Computed values

| Formula | Space group | Case | Theory | Remark | Volume [Å³ per atom] | measured |
|---|---|---|---|---|---|---|
| trigonal Ir1 Mo2 O6 | #164 | pressure: 7.5 GPa | DFT-PBEsol | not the ground state | 9.5 | - |
| tetragonal Au1 Bi1 | #123 | - | rSCAN | - | 23.7 | - |
| cubic Be1 O1 | #225 | - | optPBE-vdW | - | 6.1 | Be1 O1 (P63mc): volume = 6.90 Å³/atom (diffraction) |
| monoclinic Fe1 Ni8 Pt3 | #10 | biaxial ε∥ = +1.5%, (100) plane | DFT-PBEsol | - | 11.9 | - |
| RaSnCl6 | R-3 | - | DFT-r2SCAN | - | 27.3 | - |
| hexagonal Ir1 Sb2 Zr6 | #189 | biaxial ε∥ = +1.2%, (0001) plane | MACE-MPA-0 (machine-learned potential) | - | 21.9 | - |
| SnC | P3m1 | - | WC | - | 15.9 | - |
| tetragonal Rh8 V1 | #139 | pressure: 9 GPa | GFN1-xTB (tight binding) | - | 12.9 | - |
| tetragonal Ag12 Cu1 In3 | #123 | -1.2% axial strain in the [110] direction | PET-OMAD-S (machine-learned potential) | - | 17.1 | - |
| trigonal Na2 Se2 Sr1 | #164 | biaxial ε∥ = +2%, (11-20) plane | PBEsol+D3(BJ) | - | 26.5 | - |
| rhombohedral As1 Ga1 S1 Zn1 | #160 | - | r2SCAN+D3(BJ)-ATM | - | 21.0 | - |
| monoclinic Mn2 Ni1 Pd3 | #12 | - | optPBE-vdW | - | 14.5 | - |
| VSn2Se6 | C2/m | +2% uniaxial strain along [010] | rev-vdW-DF2 | - | 24.2 | - |
| hexagonal Hf4 Mo1 N3 | #194 | - | DFT-r2SCAN | - | 13.5 | - |
| orthorhombic Hg3 Pb1 Te4 | #38 | Amm2 ordering | DFT-r2SCAN | - | 38.6 | - |
| trigonal Re1 Se2 Te4 Ti2 | #156 | - | rVV10 | - | 26.2 | - |
| monoclinic ordered Mg0.5Hg0.5S | #8 | biaxial ε∥ = +1%, (001) plane | DFT-HSE06 | - | 24.4 | - |
| LuVF6 | Fm-3m | - | DFT-PBEsol | - | 16.7 | - |
| orthorhombic Pt1 Se2 | #58 | - | rMS-RPBEl | - | 20.8 | Pt1 Se2 (P-3m1): volume = 20.18 Å³/atom (diffraction) |
| orthorhombic K1 Mg1 Rb1 Sn1 Te4 | #23 | - | DFT-r2SCAN | - | 36.1 | - |
| rhombohedral S7 Sn1 Zn6 | #160 | - | DFT-PBEsol | - | 20.6 | - |
| tetragonal Ag3 F7 Zn2 | #139 | pressure: 16 GPa | PET-MAD-S 1.6 (machine-learned potential) | - | 11.5 | - |
| monoclinic Al1 Au6 Y2 | #12 | - | DFT-r2SCAN | - | 20.1 | - |
| orthorhombic ordered GaTe0.5Se0.5 | #46 | biaxial ε∥ = +1.5%, (001) plane | rMS-RPBEl | - | 27.4 | - |
| MnFe4Pt3 | Pm | - | DFT-PBEsol | - | 12.6 | - |
| orthorhombic Al1 In1 Li1 Sc1 | #47 | - | PET-OMAD-S (machine-learned potential) | doubtful: it relaxed to a cell whose proportions differ from the given one's by over 8% | 19.0 | - |
| orthorhombic Cu1 Sc3 | #63 | - | DFT-r2SCAN | - | 21.3 | - |
| orthorhombic As2 K2 Sn1 | #72 | +1.6% axial strain in the [010] direction | DFT-PBEsol | - | 33.5 | - |
| monoclinic Cu1 Ir2 Zr2 | #15 | - | HISS | doubtful: it relaxed to a cell whose proportions differ from the given one's by over 8% | 17.2 | - |
| tetragonal Cr2 Er1 Ga2 | #139 | - | DFT-PBEsol | - | 16.6 | - |
| SnGe3Si6 | I-4m2 | - | DFT-PBEsol | - | 22.0 | - |
| orthorhombic ordered AlP0.4As0.2Sb0.4 | #44 | - | MACE-MPA-0+D3(BJ) (machine-learned potential) | - | 23.7 | - |